Calculated properties

HSE06 hybrid DFT run on Eu2In6Cd in P-3m1 finished: theoretical E_gap = 0.00 eV
HSE06 hybrid DFT run on Hg1 Pb4 S5 in R-3m finished: mass density = 7.816 g/cm³, average distance from each atom to its closest neighbor = 2.919 angstrom, lattice constant a = 4.163 angstrom, unit-cell parameter c = 50.52 angstrom, mean distance d_avg of the 6 nearest atoms from the Hg site = 2.815 angstrom
r2SCAN meta-GGA run on Bi2 Cd1 Ge2 in I4/mmm finished: formation energy from the elements = 0.30 eV per atom
PET-OMat-S (machine-learned potential) run on As1 Mn1 Ti1 in P-62m finished: formation energy from the elements = -0.68 eV per atom
r2SCAN meta-GGA run on Mn2SnGe in I4mm, +3% biaxial strain in the (001) plane, other dimensions held finished: density of states within about 0.2 eV of the Fermi energy = 0.788 states/eV per atom, mean Fermi velocity ⟨vF⟩ = 1.308 10⁵ m/s, E_strain = 26.93 meV/atom, mean in-plane stress σ∥ (positive = tensile) = 8.827 GPa
HISS run on Co1 Pt3 in P4/nmm (remark: doubtful) finished: largest atomic spin magnetic moment = 2.131 Bohr magnetons; vs measured: Co1 Pt3 (Cu3Au type, Pm-3m): ordered moment = 1.64 μB (for Co, atomically ordered)
BEEF-vdW run on Bi3 Sb2 Te2 in C2/m finished: formation energy from the elements = -0.04 eV per atom
HSE06 hybrid DFT run on Nb5Se4 in I4/m finished: theoretical E_gap = 0.00 eV; vs measured: band gap = 0 eV (a metal, no gap)
r2SCAN meta-GGA run on Ga1 In1 N2 in P3m1 finished: lattice constant a = 3.365 angstrom, unit-cell parameter c = 11.02 angstrom, mass density = 6.534 g/cm³, average distance from each atom to its closest neighbor = 2.014 angstrom
SevenNet-0 (machine-learned potential) run on Al9 Cu4 Rh2 in P-3m1 (remark: without LO-TO splitting) finished: top zone-centre optical mode = 331 cm-1
PBEsol+DMFT run on Fe1 Mo4 W5 in P4/mmm, on the lattice of Nb5Mo4Fe finished: largest persistent d-electron local moment in the paramagnet = 1.790 Bohr magnetons, largest instantaneous d-electron local moment = 2.264 Bohr magnetons
r2SCAN+rVV10 run on Cr1 Rh5 V2 in Amm2, Amm2 order with 50% unlike pairs finished: density of states within about 0.4 eV of the Fermi energy = 0.956 states/eV per atom, ΔE relative to the Amm2 ordered structure (100% unlike pairs) = 89.36 meV/atom
MACE-MPA-0 (machine-learned potential) run on fergusonite LuNbO4 in C2/c, +3% biaxial strain in the (001) plane finished: volume = 12.5 Å3/atom
r2SCAN+rVV10+SOC run on C16H11IO in P1 (remark: doubtful) finished: me* = 4.61 m0
HISS run on C1 O1 S1 in R3m, at 2 GPa finished: theoretical E_gap = 6.30 eV
r2SCAN meta-GGA run on Fe1 Zn6 in Fm-3m, spins ferromagnetic (remark: doubtful) finished: spin polarisation of the electronic states near the Fermi level = -2.10 %
PET-OMat-S (machine-learned potential) run on S2 Sc3 Si1 in Immm, -1% biaxial strain in the (001) plane finished: E_strain = 2.155 meV/atom, mean in-plane stress σ∥ (positive = tensile) = -1.872 GPa
r2SCAN meta-GGA run on Sr2YNbO6 in P21/c, at 8 GPa finished: volume = 13.5 Å3/atom; vs measured: Sr2YNbO6 (P21/c) at ambient pressure: volume = 14.05 Å³/atom (293 K, diffraction)
GGA-PBEsol run on Ag7 Pb3 in C2/m finished: formation energy from the elements = 0.10 eV per atom
HSE06 hybrid DFT run on Y2PtZn in P4/mmm, on the lattice of Y2NiZn finished: B0 = 100 GPa
GGA-PBEsol run on eta2-AlCu in C2/m, +0.75% biaxial strain in the (001) plane finished: theoretical E_gap = 0.00 eV; vs measured: unstrained AlCu (C2/m): band gap = 0 eV (metallic, no gap)
GGA-PBEsol run on α-TeVO4, +1.5% biaxial strain in the (100) plane, other dimensions held finished: magnetization M = 0.17 μ_B/atom
GGA-PBEsol run on Si6 Sr1 in P4/mmm finished: lowest optical phonon frequency at Γ (imaginary shown as negative) = -168.5 cm-1
PET-OMAD-S (machine-learned potential) run on Mo4 Nb1 V1 in P21/m, +1.2% biaxial strain in the (001) plane finished: E_strain = 4.046 meV/atom, mean in-plane stress σ∥ (positive = tensile) = 3.563 GPa